First-principles data

When FrCsTiCl6 [F-43m] is calculated with GGA-PBEsol, the static dielectric constant κ is 6.8. We ran r²SCAN on Al4GaN5 [Immm] and found that its hole conductivity effective mass (directional harmonic mean) is 0.670 m_e. When orthorhombic Sb2Se3 [Pnma] (-1% biaxial strain in the (100) plane) is calculated with HSE06+D3, the a-axis lattice constant is 12.20 Å, the b is 3.924 Å, the cell parameter along the c axis is 11.43 Å, the mass per unit volume is 5.833 g/cm^3, the nearest-neighbor distance averaged over all atoms is 2.625 Å and the min. Se–1NN distance is 2.584 Å. Measurements on Sb2Se3 (Pnma) find a = 11.788, b = 3.979, c = 11.635 Å (300 K, powder XRD, on the paper's own axes). Measurements on unstrained Sb2Se3 (orthorhombic, Pnma) find a density of 5.81 g/cm³. We ran HSE on RbLiCd3O4 [Cm] and found that its average volume per atom is 15.6 Å³/atom.